Measurements on CrNbF6 (I4/mmm) find a volume of 16.22 Å³/atom (293 K, diffraction).
Q: What does GGA-PBE give for CrNbF6 (space group I4/mmm)?
A: The V/N is 17.7 Å3/atom.

Q: What does GGA-PBEsol give for NaCl-type aluminum phosphide?
A: The V/N is 16.0 Å3/atom.

Task: estimate the r²SCAN result for B2 MgSc (space group Pm-3m).
Answer: V/N 23.3 Å3/atom

Experiment gives CuAl (C2/m) a volume of 14.03 Å³/atom (diffraction).
Q: What does GGA-PBEsol give for CuAl (space group R-3m)?
A: The V/N is 13.3 Å3/atom.

Q: What does GGA-PBE give for Cd<sub>5</sub>PbSe<sub>6</sub> (space group P3m1) (biaxial ε<sub>∥</sub> = +1.2%, (0001) plane)?
A: The V/N is 31.8 Å3/atom.

Task: estimate the SevenNet-0 (machine-learned potential) result for Zr<sub>2</sub>ScKO<sub>6</sub> (space group Amm2).
Answer: V/N 14.6 Å3/atom

In experiments on Cu3Ba2LuO6 (P4/mmm), the volume is 14.55 Å³/atom (diffraction).
Task: estimate the GGA-PBEsol result for Cu<sub>3</sub>Ba<sub>2</sub>LuO<sub>6</sub> (space group P4/mmm).
Answer: V/N 14.2 Å3/atom

Task: estimate the rigid-ion Morse (force field) result for ordered ZrGe<sub>0.5</sub>Si<sub>0.5</sub>O<sub>4</sub> (space group I-4) (-1% [100] uniaxial strain).
Answer: V/N 10.2 Å3/atom